## HfCoNi4 (F-43m)
PET-OMat-S (machine-learned potential) results
lowest zone-centre optic mode frequency (negative when imaginary): 90.63 1/cm

## S2 Se1 Te3 Zr3 (R3)
HSE06+D3(BJ) results
remark: doubtful: it includes the strain energy of another functional's geometry
enthalpy of formation: -1.37 eV/atom

## O3 Y2 (R3̄c)
r2SCAN results
enthalpy of formation: -3.89 eV/atom
observed: O3 Y2 (C): formation enthalpy -1905.3 kJ/mol (298 K)

## Co2WSi2 (I4/mmm)
PET-OMat-S (machine-learned potential) results
lowest zone-centre optic mode frequency (negative when imaginary): 93.04 1/cm

## As1 B5 In1 Sb5 (P3m1)
WC results
remark: doubtful: it includes the strain energy of another functional's geometry
enthalpy of formation: 0.34 eV/atom

## IrRu4Ag (P3m1)
r2SCAN results
elastic constant C33: 430.1 GPa
elastic constant C44: 67.85 GPa
Hill-averaged Poisson ratio: 0.305
longitudinal sound velocity vl (polycrystalline): 5.569 km/s
isotropic aggregate VS: 2.948 km/s
Debye temperature ΘD from the average sound velocity: 404.9 K

## Al3B5N6Sb2 (Pm)
r2SCAN+rVV10 results
volume per atom: 13.1 Å^3/atom

## Al8 Nb1 Ni2 (Immm), +4.5% isotropic strain within the (100) plane
MN15-L results
remark: doubtful: the average over energy may be far from the value at the Fermi level itself, and can even change the other way
mean density of states in a window of roughly ±0.4 eV centred on EF: 0.298 states/eV per atom

## C1 Li1 N1 O1 (Pm)
HSE06 results
strong-absorption onset (α = 10 μm⁻¹): 6.161 eV
reflectance R at λ = 589 nm: 8.484 %
refractive index n (λ = 589 nm): 1.822
k (589 nm): 0.000
refractive index n (λ = 193 nm): 2.737
k (193 nm): 0.488

## Pb2 Sn1 Te4 Zn1 (P4/mmm)
LAK results
mean density of states in a window of roughly ±0.2 eV centred on EF: 0.127 states/eV per atom

## Pt3 Ti1 (Pmmn)
LDA results
remark: doubtful: it includes the strain energy of another functional's geometry
enthalpy of formation: -0.83 eV/atom

## Bi3RuFe2O9 (P-3m1)
r2SCAN results
magnetic moment: 0.73 Bohr magnetons per atom

## Pt2 Pu1 (Fd3̄m)
MACE-MPA-0 (machine-learned potential) results
volume per atom: 19.3 Å^3/atom
observed: volume 18.53 Å³/atom (diffraction)

## S1 Te5 Zn6 (P3m1), -3% isotropic strain within the (101̄0) plane
HSE06 results
calculated direct band gap: 1.378 eV
ΔE vs. the undeformed cell: 15.87 meV atom⁻¹
average in-plane stress (σxx + σyy)/2 (tensile > 0): -2.990 GPa

## Br2 Cs1 H1 (I4/mcm), shear strain of +0.75% between the [110] and [001] directions
r2SCAN results
remark: doubtful
hole conductivity effective mass (directional harmonic mean): 1.298 mₑ

## Pb1 Sn2 Te4 Zn1 (P4mm)
PBEsol results
volume per atom: 29.8 Å^3/atom